First-principles data

DFT (PBEsol) run on CaMgC3 (space group Pmn21) finished: E_form = 0.04 eV per atom
r2SCAN meta-GGA run on Ti4AuZnC2 (space group P-6m2) finished: bulk resistivity at room temperature = 53.5 μΩ cm
HSE06 hybrid DFT run on Rb2CuF5 (space group P4/mmm) (remark: not the ground state; without LO-TO splitting) finished: highest optical phonon frequency at Γ = 506 cm-1
DFT (PBEsol) run on ZnAl5 (space group P-1) finished: density ρ = 3.483 g/cm3, mean NN distance = 2.790 Å, unit cell dimension a = 2.821 Å, b-axis length = 4.877 Å, lattice parameter c = 7.439 Å, average distance from the Zn site to its 12 nearest neighbors = 2.818 Å
DFT-LDA run on Pt5AlSi (space group P4/mmm) finished: N(E) within ~0.2 eV of EF = 0.453 states/eV per atom
PET-OMat-S (machine-learned potential) run on wurtzite BP, ε_[11-20] = +1.6%, uniaxial (remark: without LO-TO splitting) finished: highest optical phonon frequency at Γ = 793 cm-1 [observed: unstrained BP (zinc blende, F-43m): highest zone-centre phonon = 794 cm⁻¹ (300 K, Raman scattering)]
r2SCAN+D3(BJ) run on LiSO3F (space group C2/m) (remark: without LO-TO splitting) finished: highest optical phonon frequency at Γ = 1342 cm-1
HSE06 hybrid DFT run on TiZrSnC (space group P63mc) finished: N(E) within ~0.2 eV of EF = 0.331 states/eV per atom
DFT (PBEsol) run on AgBC4N4 (space group P-43m), ε_[111] = +1.5%, uniaxial finished: average volume per atom = 18.4 Å³/atom
r2SCAN meta-GGA run on NaCaSb (space group F-43m) finished: E_form = -0.95 eV per atom
HSE06 hybrid DFT run on SnGeSe4 (space group C2), -3% uniaxial strain along [100] finished: average volume per atom = 30.5 Å³/atom
HSE06 hybrid DFT run on Ti3Co2Ir3 (space group P-62m) finished: N(E) within ~0.2 eV of EF = 0.548 states/eV per atom